Computed values

MACE-MPA-0 (machine-learned potential) predicts that MgZnO₂ (R-3m) has a bulk modulus of 161 GPa.
r2SCAN gives klockmannite CuSe (biaxially strained by +1.5% in the (0001) plane) a strain normal to the (0001) plane of -0.555 %.
PBEsol predicts that YbSnWO₆ (P4mm) (under an applied pressure of 6 GPa) (remark: doubtful: the gap is so narrow that the bands may be crossed or inverted; 4f levels left out) has a computed band gap of 0.0 eV.
MACE-MPA-0 (machine-learned potential) gives Li₂MgNb₂O₇ (I4/mmm) a formation energy of -2.5 eV per atom.
r2SCAN predicts that Pt₄GeSi (P-6m2) has a density of states within about 0.2 eV of the Fermi level of 0.399 states/eV per atom.
r2SCAN predicts that antiperovskite Y₃InC (biaxially strained by -2.4% in the (110) plane) (remark: without LO-TO splitting) has a highest zone-center phonon frequency of 401 cm⁻¹.
SevenNet-0 (machine-learned potential) predicts that TiNb3Ru4 (P4/mmm) (-3.6% biaxial strain in the (001) plane) has a volume of 16 Å³ per atom.
GFN1-xTB (tight binding) gives β-SiC (biaxially strained by +2% in the (111) plane) a volume of 12 Å³ per atom. Measurements on unstrained SiC (F-43m) find a volume of 10.35 Å³/atom (diffraction).